First-principles data

1. GaInZn3O6 (R3m): r2SCAN average electron effective mass 0.18 m_e [observed: GaInZn3O6 (R-3m): electron mass 0.2 m_e (Seebeck coefficient against carrier density)]
2. ferroelectric LiTaO3 (R3c), +1.2% biaxial strain in the (0001) plane: PBE theoretical energy gap 3.79 eV [observed: unstrained LiTaO3 (R3c): band gap 4.53 eV (powder, diffuse reflectance)]
3. wurtzite zinc telluride: PET-OMat-S (machine-learned potential) (remark: without LO-TO splitting) highest-frequency Γ mode without LO–TO splitting 171 cm-1 [observed: ZnTe (zinc blende, F-43m): highest zone-centre phonon 177 cm⁻¹ (single crystal, 300 K, off-resonance Raman)]
4. Pd3Cr3C (I-42d): PBE lattice parameter along the a axis 8.031 Å, c-axis lattice parameter 11.39 Å
5. TaHfSe4, 2D sheet, biaxially strained in plane by +2%: WC work function φ 5.07 eV
6. AlV2Ti2N3 (P6_3mc), at 12 gigapascals: PBE V/N 10.3 Å^3/atom
7. ordered ZnS0.5Te0.5 (R3m), ε_biax = +1.6% in the (0001) plane: PBE hole eff. mass (directional harmonic avg.) 0.214 m_e
8. VCl3 (vanadium(III) chloride), 2D sheet: revTPSS (remark: not the ground state) work function φ 6.07 eV
9. ordered Hf0.5Zr0.5Sn0.5Ge0.5O4 (I-4): MACE-MPA-0 (machine-learned potential) (remark: without LO-TO splitting) highest-frequency Γ mode without LO–TO splitting 708 cm-1
10. W2Mo2Se3Te5 (Pm), +1.5% biaxial strain in the (001) plane: r2SCAN+D3(BJ) DOS within ~0.4 eV of EF 0.267 states/eV per atom, ΔE vs. the undeformed cell 6.014 meV atom⁻¹, avg. in-plane stress (+ = tension) 2.639 GPa
11. FePd3 (P4/mmm): LDA (remark: not the ground state) DOS within ~0.4 eV of EF 1.146 states/eV per atom, maximum site-projected spin moment 3.282 μB [observed: FePd3 (Pm-3m): ordered moment 2.86 μB (for Fe, ordered alloy, neutron diffraction)]
12. MgPbS2 (R3m), at 8 gigapascals: revPBE theoretical energy gap 0.86 eV
13. ordered Hf0.25Zr0.5Ti0.25O2 (Amm2): LAK (remark: doubtful: it includes the strain energy of another functional's geometry) heat of formation -3.65 eV/atom
14. NbWSSe3 (P3m1): PBE+D3(BJ) V/N 19.8 Å^3/atom
15. BaClI (F-43m): PBE theoretical Eg (direct) 4.494 eV
16. ordered Sn0.2Ge0.8Se (Cm): MACE-MPA-0 (machine-learned potential) B0 32 GPa
17. Ti2HfSr3O9 (P4/mmm): LDA average electron effective mass 0.61 m_e
18. InScYN3 (Imm2): PET-OMat-S (machine-learned potential) heat of formation -1.13 eV/atom
19. CaHfMoO6 (P312): r2SCAN average electron effective mass 1.80 m_e
20. In3GaTe4 (P3m1): GW (G₀W₀@PBE) theoretical Eg (direct) 0.761 eV
21. Cu6TaNbTe8 (P-42m): PBEsol lattice parameter along the a axis 5.859 Å, c-axis lattice parameter 11.72 Å, calculated density 6.920 g/cm3, mean NN distance 2.584 Å, minimum first-shell distance around Nb 2.643 Å, maximum distance from Nb to its first-shell neighbors 2.933 Å
22. LaPb2TaO6 (R3), R3 order with 59% unlike pairs: PBE hole eff. mass (directional harmonic avg.) 1.413 m_e, E_rel (reference: R-3 ordering, 73% unlike pairs) 18.05 meV atom⁻¹
23. ordered CdS0.5Te0.5 (C2/m): PBE heat of formation -0.37 eV/atom
24. PbSb2O6-type SrSb2O6 (P-31m): PBEsol V/N 14.6 Å^3/atom [observed: volume 14.35 Å³/atom (294 K, diffraction)]